## ZrCuAu in No. 107
r2SCAN results
reflectivity for light of wavelength 450 nm: 44 %
reflectivity for light of wavelength 550 nm: 54 %
reflectivity for light of wavelength 633 nm: 55 %
reflectivity for light of wavelength 650 nm: 55 %

## PrBi in P4/mmm
r²SCAN+rVV10 results
interband ε_2 averaged over 800–2500 nm: 26

## orthorhombic SnSe in No. 62
GW (G0W0 from r²SCAN) results
computed smallest direct gap: 1.55 eV
QP renormalization factor Z_VBM: 0.77
spectral weight of the quasiparticle peak at the CBM: 0.79
bandgap calculated with spin–orbit coupling (SOC): 1.28 eV
computed spin-orbit-corrected direct band-gap energy: 1.53 eV
observed: smallest direct gap 1.07 eV (orthorhombic (GeS-type, Pnma), single crystal, 20 K, photoreflectance), band gap 0.89 eV (orthorhombic (GeS-type, Pnma), single crystal, 300 K, optical absorption)

## BaNi2F8 in No. 5
HSE06 results
max abs(m) in Ni atomic spheres: 0.90 μ_B

## BaSn(AsO4)2 in No. 12
r²SCAN shifted to the HSE06 gap results
E_onset (direct absorption, α = 1/μm): 5.23 eV
computed absorption edge offset above E_g: 0.39 eV
E_onset (direct absorption, α = 10/μm): 6.23 eV
direct absorption coefficient at 589 nm: 0.00 per μm
η_max of an ideal 0.5 μm thick solar cell (direct transitions only): 0.0 %

## LiCeI3 in P21/m
r²SCAN+U results
density of states effective mass for electrons: 2.8 m_e
effective conduction band density of states (300 K): 1.2e+20 cm^-3
separation between the lowest conduction band and the next one of the same spin: 0.06 eV
ΔE from CBM to opposite-spin CBM: 0.09 eV
hole effective mass m_p*: 3.0 m_e
m_h* (DOS): 1.7 m_e

## YIrGa5 in No. 123
r2SCAN results
interband ε_2 at 3 eV: 16
interband ε_2 at 5 eV: 10

## Zn2FeTeO6 in No. 1
r²SCAN+U results
average Bader volume per Zn atom: 9.3 Å3
average Bader volume per Fe atom: 9.5 Å3
average Bader volume per Te atom: 8.6 Å3
average Bader volume per O atom: 12.1 Å3

## La4InGe in No. 15
r2SCAN results
electronic DOS at the Fermi energy: 0.80 per eV per atom

## CaWN3 in No. 12
r2SCAN results
cohesive energy with SOC: 5.63 eV per atom

## MgFe(CO3)2 in P-1
r²SCAN+U results
magnetization M: 0.00 μB/atom

## La2Rh4Sn3Sb in No. 115
r2SCAN results
mean atomic volume: 21.9 A^3/atom

## Sc4Au2O in No. 139
r2SCAN results
magnetization M: 0.08 μB/atom

## CdNiSnO4 in Imma
r²SCAN+U results
nearest-neighbour Sn–O distance: 2.04 Å
nearest-neighbour Ni–O distance: 2.09 Å
nearest-neighbour Cd–O distance: 2.16 Å

## FeTi3Sn2(PO4)6 in No. 1
r²SCAN+U results
computed band-gap energy: 1.08 eV

## Pd5GeSi in No. 123
r2SCAN results
average Bader volume per Pd atom: 16.2 Å3
average Bader volume per Ge atom: 14.0 Å3
average Bader volume per Si atom: 9.8 Å3

## Ba17Ca12 in No. 217
r2SCAN results
E_form: 0.02 eV per atom

## LaMn2CmO6 in No. 26
r²SCAN+U results
mean atomic volume: 12.2 A^3/atom

## Ba2Pt6GeAs in No. 166
r2SCAN results
mean atomic volume: 21.7 A^3/atom

## CuMg2GaSe4 in No. 121
r²SCAN shifted to the HSE06 gap results
ordinary index n_o at 589 nm (E ⊥ c): 2.64
refractive index along the c axis at 589 nm: 2.53

## Ba3Mg4Zn4 in No. 71
r2SCAN results
interband ε_2 at 0.5 eV: 87
interband ε_2 at 0.75 eV: 51
interband ε_2 at 1 eV: 33
interband ε_2 at 1.25 eV: 22
interband ε_2 at 1.5 eV: 21
interband ε_2 at 2 eV: 20

## Sc4TaFe19P12 in Pm
r2SCAN results
mean atomic volume: 12.4 A^3/atom

## Sr2RhTaO6 in I4/m
r2SCAN results
avg. Bader charge (Sr): 1.64 e
avg. Bader charge (Rh): 1.45 e
avg. Bader charge (Ta): 2.94 e
avg. Bader charge (O): -1.28 e

## KTe3O6F in No. 148
r2SCAN results
elastic stiffness C15: 2.6 GPa